At the DFT (r2SCAN) level, the neutral O vacancy (Vac_O) in W4VO12 in Immm (at the O-rich extreme) shows a ΔE_f of 4.9 eV.
At the r²SCAN+rVV10 level, Sn2Ba3As4 in P21/c shows a V/N of 33 Å³ per atom. Experimentally, it has a volume of 32.65 Å³/atom (diffraction).
At the r²SCAN+rVV10 level, NbSbS2 in R-3m shows a calculated energy band gap of 0.0 eV.
At the DFT (r2SCAN) level, the (120) surface of orthorhombic BeSiN2 in Pna21 shows a specific surface energy of 2.5 J/m^2.
According to DFT (r2SCAN), the (311) surface of C15 Cr2Ti (NM calculation) has a workfunction of 4.1 eV.
According to DFT (r2SCAN), Al15Zr7HfLu17C32 in Cm has a calculated energy band gap of 0.0 eV.
At the r²SCAN+rVV10 level, BiLaSrTe in F-43m shows a mass per unit volume of 6.32 g/cm³, an energy above the convex hull of competing phases of 67 meV per atom and a cohesive energy E_c of 4.41 eV atom⁻¹.
At the DD-RSH-CAM level, Li6TeS2 in P3112 shows a calculated fundamental gap at the DD-RSH-CAM level of 4.34 eV.